DFT results

With PBEsol, we obtain for LiAg2InCl6 (space group R3) a theoretical minimum direct band gap of 1.915 eV.
With MGGAC, we obtain for SiAs (space group R3m) (lattice fixed to that of SiP) a theoretical minimum direct band gap of 2.715 eV. Experimentally, unstrained SiAs (C2/m) has a band gap of 1.45 eV (powder, diffuse reflectance).
Calculations on wurtzite-stannite Cu2HgGeS4 (pressure: 4 GPa) with r2SCAN yield a theoretical minimum direct band gap of 0.529 eV. When Cu2HgGeS4 (high-temperature orthorhombic, Pmn21) at ambient pressure is measured, the band gap is 1.6 eV.
Calculations on corundum-type Mg4Ta2O9 (-1% biaxial strain parallel to (11-20)) with HSEsol yield a theoretical minimum direct band gap of 5.759 eV.
Calculations on Ca2TiO4 (space group P4122) with N12 yield a theoretical minimum direct band gap of 3.193 eV.
Calculations on B5N3As2 (space group Cm) (+2% equibiaxial strain in (001), other strain components zero) with v2-sregTM yield a theoretical minimum direct band gap of 0.558 eV.
With GW (G0W0@PBE), we obtain for CuPt-ordered Ga2PAs (space group R3m) (at 2 GPa) a theoretical minimum direct band gap of 1.948 eV. When GaP0.5As0.5 (alloy, F-43m) is measured, the smallest direct gap is 2.04 eV (polycrystal, 1e+17 carriers per cm³, 300 K, electroreflectance).
Calculations on Ag2Mo2O7 (space group P-1) (+2% biaxial strain parallel to (100)) with HSE06 yield a theoretical minimum direct band gap of 3.513 eV, an elastic strain energy of 1.400 meV per atom and a mean biaxial stress (tension positive) of 0.761 GPa. When unstrained Ag2Mo2O7 (P-1) is measured, the smallest direct gap is 2.71 eV (diffuse reflectance).
With r2SCAN+D4, we obtain for BiNS2F6 (space group Cmmm) a theoretical minimum direct band gap of 2.369 eV.
Calculations on BeCd2Te2Se (space group Cm) with HSE12 yield a theoretical minimum direct band gap of 1.908 eV.
Calculations on Y2S2Te (space group Immm) with PBEsol yield a theoretical minimum direct band gap of 1.987 eV.
With HSEsol, we obtain for CsGaBr6 (space group P1) a theoretical minimum direct band gap of 3.473 eV.
Calculations on In4Se5S3 (space group Cm) (Cm order with 52% unlike pairs) with HSE06+D3 yield a theoretical minimum direct band gap of 1.033 eV and a relative energy taking the Cm atomic ordering with 44% unlike-species pairs as zero of -3.702 meV per atom.
With HSE06, we obtain for CsCaSbCl6 (space group P312) (+0.5% biaxial strain in the (0001) plane) a theoretical minimum direct band gap of 4.460 eV, a median photon energy of the optical transitions of 9.120 eV, an elastic strain energy of 0.109 meV per atom and a mean biaxial stress (tension positive) of 0.138 GPa.
With GW (G0W0@LDA), we obtain for SnBr2 (space group Pnma) a theoretical minimum direct band gap of 3.461 eV. In the lab, SnBr2 (Pnma) shows a band gap of 3.4 eV (powder, 300 K, diffuse reflectance).
Calculations on In2ZrCl6 (space group P-31m) (at 4.5 GPa) with HSE06 yield a theoretical minimum direct band gap of 2.040 eV.